According to hybrid DFT (HSE06), V2MoO8 [Cmm2] (+1% biaxial strain in the (001) plane) has a theoretical VBM–CBM gap of 2.1 eV.
Experiment gives unstrained Mn2CoGa (F-43m) a band gap of 0 eV (metallic, no gap). At the hybrid DFT (HSE06) level, Mn₂CoGa [F4̄3m] (+3.6% biaxial strain in the (001) plane, other dimensions held) shows a theoretical VBM–CBM gap of 0.0 eV.
According to DFT-PBEsol, CoPdNi2 [R3m] (+2.4% biaxial strain in the (0001) plane, other dimensions held) has a theoretical VBM–CBM gap of 0.0 eV.
At the DFT (r2SCAN) level, ZrGeO₄ [Cmmm] (-3% biaxial strain in the (001) plane) shows a theoretical VBM–CBM gap of 2.1 eV.
In experiments on AlAu (phase not stated), the band gap is 0 eV (metallic, no gap). According to hybrid DFT (HSE06), AlAu [Cm] has a theoretical VBM–CBM gap of 0.0 eV.
At the hybrid DFT (HSE06) level, Pb₂AlTaO₆ [Fm3̄m] (-3% biaxial strain in the (001) plane) shows a theoretical VBM–CBM gap of 3.4 eV.
According to DFT (r2SCAN), AuAg₂In [I4̄m2] has a theoretical VBM–CBM gap of 0.0 eV.
As measured, Cu2CdSnS4 (stannite, I-42m) at ambient pressure has a band gap of 1.29 eV (direct). At the revPBE0 level, černýite (Cu₂CdSnS₄) (at 3 GPa) shows a theoretical VBM–CBM gap of 2.0 eV.
Experimentally, K2ThCu2S4 (C2/m) has a band gap of 2.17 eV (optical measurement). According to HISS, K₂ThCu₂S₄ [C2/m] has a theoretical VBM–CBM gap of 2.4 eV.
According to hybrid DFT (HSE06), AcSCl [F4̄3m] has a theoretical VBM–CBM gap of 4.8 eV.
According to GW (G₀W₀@PBEsol), B2 RhAl [Pm-3m] (-2% biaxial strain in the (110) plane) has a theoretical VBM–CBM gap of 0.0 eV.
At the DFT-PBEsol level, SnGe2Si5 [R3m] (remark: doubtful: the gap is so narrow that the bands may be crossed or inverted) shows a theoretical VBM–CBM gap of 0.0 eV.
As measured, Ni3Sn4 (C2/m) has a band gap of 0 eV (metallic, no gap). At the WC level, Ni₃Sn₄ [C2/m] shows a theoretical VBM–CBM gap of 0.0 eV.
According to DFT (r2SCAN), Ba₄MgSn [P4/mmm] has a theoretical VBM–CBM gap of 0.0 eV.
According to HISS, GeH3Cl [Cmc21] (at 3 GPa) has a theoretical VBM–CBM gap of 6.6 eV.
At the DFT (LDA) level, SiH3Cl [Cmc21] (at 4 GPa) shows a theoretical VBM–CBM gap of 4.0 eV.
At the N12-SX level, RuPSe [P2₁/c] shows a theoretical VBM–CBM gap of 0.9 eV.
According to AM05, HgSnAsSb [I2₁2₁2₁] (on the lattice of CdSnAsSb) has a theoretical VBM–CBM gap of 0.0 eV.
According to HSE03, GeSc₂Se₄ [R3m] has a theoretical VBM–CBM gap of 0.3 eV.
According to hybrid DFT (HSE06), NaLiAg₂HfS₄ [P4̄2m] (+2% biaxial strain in the (001) plane) has a theoretical VBM–CBM gap of 2.8 eV.
According to GW (G₀W₀@HSE06), NaAlSbH [P6₃mc] has a theoretical VBM–CBM gap of 2.8 eV.
At the DFT (r2SCAN) level, Y₂Pt₃RhAl₂ [P3m1] shows a theoretical VBM–CBM gap of 0.0 eV.
At the hybrid DFT (HSE06) level, CaIn₂SnO₆ [R3] shows a theoretical VBM–CBM gap of 3.4 eV.
At the hybrid DFT (HSE06) level, Mo₂RuRh₃Si₂ [I4mm] shows a theoretical VBM–CBM gap of 0.0 eV.
According to DFT-PBEsol, KInSe [Cmcm] (on the lattice of KAuSe) has a theoretical VBM–CBM gap of 0.0 eV.
At the vdW-DF2 level, La₃Au₃SbAs₂H₃ [R3] shows a theoretical VBM–CBM gap of 0.7 eV.
In experiments on TiO2 (C2/m), the band gap is 3.0 eV (TiO2 (B), n-type). At the TM level, TiO2(B) [C2/m] shows a theoretical VBM–CBM gap of 2.8 eV.
At the vdW-DF3-opt2 level, Pd₅SbGe [P4/mmm] shows a theoretical VBM–CBM gap of 0.0 eV.
According to hybrid DFT (HSE06), Tl2NaInF6 [I4/m] has a theoretical VBM–CBM gap of 5.5 eV.
At the HSEsol level, Cu₄PtAl₅ [P4/mmm] shows a theoretical VBM–CBM gap of 0.0 eV.
According to WC, RuCu₂ [Immm] (on the lattice of AgCu2) has a theoretical VBM–CBM gap of 0.0 eV.
According to DFT (LDA), ordered ZnS₀.₂₅Se₀.₇₅ [P3m1] (at 6 GPa) has a theoretical VBM–CBM gap of 1.4 eV.